First-principles data

ordered ZnS₀.₇₅Se₀.₂₅ (Pmm2); HSE06 hybrid DFT; calculated band gap 2.97 eV
Sc₆S₂Se₂Te₅ (C2/m); r2SCAN meta-GGA; calculated band gap 0.76 eV
cubic perovskite BaPbO₃; SG4; calculated band gap 0.00 eV
yttrium scandium aluminum nitride (YScAlN₃) (P3m1), -1.6% strain applied along the [11̄00] axis; SCAN0; calculated band gap 2.30 eV
Y2ScInN4 (P4/mmm), -1% biaxial strain in the (001) plane; r2SCAN meta-GGA; calculated band gap 0.31 eV
ordered Cd₀.₂₅Hg₀.₇₅Te (I4̄2m), 3 GPa; HSE06 hybrid DFT; calculated band gap 0.48 eV
La₆Ge₂Se₃S (C2); HSE06 hybrid DFT; calculated band gap 0.00 eV
AuPS₂ (Pm); optB86b-vdW; calculated band gap 0.54 eV
calcium magnesium sulfide (CaMg₂S₃) (Immm); GW (G0W0@r²SCAN); calculated band gap 4.89 eV
ordered Cs₀.₂₅K₀.₇₅H (I4/mmm), 4.5 GPa; HSE06 hybrid DFT; calculated band gap 3.21 eV
Ta-Co-Ru compound Ta₂CoRu₅ (I4/mmm); HSE06 hybrid DFT; calculated band gap 0.00 eV
ZrSeH₂ (R3m); HSE06 hybrid DFT; calculated band gap 0.90 eV
Cu₂B₂S₃Se (C2), -1% isotropic strain within the (001) plane; DD-RSH-CAM; calculated band gap 2.88 eV
Sr₂OTe (P4/nmm), fixed Ba₂OTe cell; HSE06 hybrid DFT; calculated band gap 2.87 eV
BaSb2As2O11 (R-3m); DD-PBE0; calculated band gap 4.47 eV
ordered MgSe₀.₂₅Te₀.₇₅ (R3m), -2.4% isotropic strain within the (0001) plane; HSE06 hybrid DFT; calculated band gap 2.75 eV
Au₂SnSTe₂ (P3m1), fixed In₂SnSTe₂ cell; optB88-vdW; calculated band gap 0.00 eV
In₂S₂Se (Immm); revM06; calculated band gap 2.63 eV
Sr2Pb4Sb3As (Cm); DFT (PBEsol) (remark: doubtful: the gap is so narrow that the bands may be crossed or inverted); calculated band gap 0.11 eV
zirconium platinum germanide (ZrPtGe) (F4̄3m), -3% isotropic strain within the (001) plane; DFT-LDA; calculated band gap 1.09 eV
TaCu2 (Immm); HSE06 hybrid DFT; calculated band gap 0.00 eV
K4Pb2S2TeSe (Pm); GW (G0W0@HSE06); calculated band gap 2.34 eV
CsPbBr₂Cl (Cmc2₁); B3LYP; calculated band gap 4.26 eV [expt.: CsPbBr2Cl (alloy, Pnma): band gap 2.59 eV]
Y2S2Te (P-3m1); DD-PBE0; calculated band gap 2.34 eV